Calculated properties

formula  space group  system  method  remark  result  experiment
cubic Ba2ZrNbO6  Fm-3m  under an applied pressure of 2 GPa  HSE06  -  density of states within about 0.2 eV of the Fermi level 0.191 states/eV per atom  -
rhombohedral Li2Cd2PBi  R3m  -  TPSS  -  density of states within about 0.2 eV of the Fermi level 0.043 states/eV per atom  -
tetragonal ZnLaSn  I4/mmm  -  MS-PBEl  doubtful: the average over energy may be far from the value at the Fermi level itself, and can even change the other way  density of states within about 0.2 eV of the Fermi level 0.463 states/eV per atom  -
tetragonal LaMnSi  P4/nmm  -  r2SCAN  doubtful: it relaxed to a cell whose proportions differ from the given one's by over 8%  density of states within about 0.2 eV of the Fermi level 0.490 states/eV per atom; spin polarisation near the Fermi level -49.29 %; largest spin moment on one atom 3.891 μB  ordered moment 3.27 μB (powder, for Mn, 1.4 K, neutron diffraction)
hexagonal LaRh2Zn3  P6/mmm  -  HISS  -  density of states within about 0.2 eV of the Fermi level 0.484 states/eV per atom  -
BaIrNiAg  R3m  -  HSE06  -  density of states within about 0.2 eV of the Fermi level 0.313 states/eV per atom; mean Fermi velocity 4.965 10⁵ m/s  -
trigonal NbSnS2Se2  P-3m1  under biaxial strain of -2.4% in the (0001) plane  SG4  -  density of states within about 0.2 eV of the Fermi level 0.346 states/eV per atom  -
ZnPbAs2  R3m  on the lattice of ZnSnAs2  r2SCAN  -  density of states within about 0.2 eV of the Fermi level 0.093 states/eV per atom  -
tetragonal CaCd2GeSi  I4mm  -  LDA  -  density of states within about 0.2 eV of the Fermi level 0.391 states/eV per atom  -
rhombohedral MnFe2Pt  R-3m  constrained to the MnFe2Ni lattice  r2SCAN  -  density of states within about 0.2 eV of the Fermi level 0.552 states/eV per atom; mean Fermi velocity 4.532 10⁵ m/s; spin polarisation near the Fermi level -36.27 %; largest spin moment on one atom 3.300 μB  -
orthorhombic Ag2CdPbS2Se2  Fmm2  shear strain of +1.2% between the [100] and [010] directions  PBEsol+D3  -  density of states within about 0.2 eV of the Fermi level 0.166 states/eV per atom  -
tetragonal Mg2AuRh  P4/mmm  -  PBEsol  -  density of states within about 0.2 eV of the Fermi level 0.272 states/eV per atom; shear modulus (Hill average) 46.32 GPa; Young's modulus (Hill average) 122.4 GPa; elastic constant C11 179.7 GPa; elastic constant C12 60.93 GPa; elastic constant C13 104.4 GPa  -